Calculated properties

We ran PET-OMAD-S+D3(BJ) (machine-learned potential) on orthorhombic Al4PAs2Sb (Amm2, orthorhombic) and found that its ΔHf is -0.3 eV atom⁻¹.
When a sheet of InTe (two layers, parallel, Te over Te) is calculated with PET-OMat-S+D3(BJ) (machine-learned potential), the interlayer binding energy Eb of the two sheets is 0.172 J m-2.
When a 2D sheet of Bi2Te2S (parallel bilayer, Te-on-Te stacking) is calculated with RPBE+D3, the EA is 4.4 eV.
We ran HSE06+D3(BJ)-ATM on a 2D sheet of hafnium selenide HfSe2 (bilayer, parallel stacking, Se above subsurface Se) and found that its EA is 4.9 eV.
In experiments on Mo0.5W0.5Se2 (monolayer, P63/mmc), the optical gap is 1.63 eV (monolayer, 12 K, photoluminescence). We ran GW (G0W0 from PBEsol) on WMoSe4 (P-6m2) and found that its computed energy gap is 1.2 eV.
When orthorhombic platinum palladium silicide PtPdSi2 (Pmc2_1, orthorhombic) is calculated with GGA-PBEsol (remark: doubtful: it includes the strain energy of another functional's geometry), the ΔHf is -0.7 eV atom⁻¹.
Experiment gives AlN (P63mc) a band gap of 6.2 eV (2H, 300 K). We ran GGA-PBE on wurtzite AlN and found that its computed energy gap is 4.1 eV.
We ran optB88-vdW on HfZrSO (P-6m2) (2 + 2 superlattice) and found that its density of electronic states g(E) within roughly 0.4 eV on either side of the Fermi level is 0.152 states/eV per atom.